## Pb2SnS3 in P-3m1
DFT (PBEsol) results
density: 6.959 g/cm³
mean distance to the nearest neighbour: 2.913 Å
lattice constant a: 4.136 Å
lattice constant c: 10.14 Å
mean distance from the Pb site to its 6 nearest neighbours: 2.947 Å

## Sr2PbSnO6 in C2/m
DFT (PBE) results
density: 6.775 g/cm³
mean distance to the nearest neighbour: 2.187 Å
lattice constant a: 10.21 Å
lattice constant b: 5.901 Å
lattice constant c: 5.951 Å
β of the conventional cell: 125.2 °

## Na2TaNbO6 in C2, No. 5
DFT (r2SCAN) results
density: 5.136 g/cm³
mean distance to the nearest neighbour: 2.037 Å
lattice constant a: 5.163 Å
lattice constant b: 9.658 Å
lattice constant c: 5.514 Å
β of the conventional cell: 102.0 °

## NaDyPd6O8 in Pm-3, No. 200
DFT (PBEsol) results
density: 8.443 g/cm³
mean distance to the nearest neighbour: 2.081 Å
lattice constant a: 5.721 Å
mean distance from the Dy site to its 8 nearest neighbours: 2.400 Å

## AgAlOSe in R3m, No. 160
DFT (PBE) results
density: 4.899 g/cm³
mean distance to the nearest neighbour: 2.331 Å
lattice constant a: 2.972 Å
mean distance from the Ag site to its first shell of neighbours: 2.972 Å

## MgAl4HfN6 in Cm, No. 8
DFT (PBEsol) results
density: 4.781 g/cm³
mean distance to the nearest neighbour: 1.911 Å
lattice constant a: 5.617 Å
lattice constant b: 9.752 Å
lattice constant c: 5.006 Å
β of the conventional cell: 90.06 °

## In3PAs2 in C222
DFT (r2SCAN) results
density: 5.278 g/cm³
mean distance to the nearest neighbour: 2.595 Å
lattice constant a: 6.041 Å
lattice constant b: 18.11 Å
lattice constant c: 6.042 Å

## wurtzite-derived orthorhombic zinc tin nitride in Pna2_1, No. 33
DFT (r2SCAN) results
density: 6.517 g/cm³
mean distance to the nearest neighbour: 2.051 Å
lattice constant a: 5.854 Å
lattice constant b: 6.738 Å
lattice constant c: 5.480 Å
shortest distance from Sn to another atom: 2.061 Å
observed: ZnSnN2 (Pna21): a = 5.954 Å (film, synchrotron XRD, on the paper's own axes)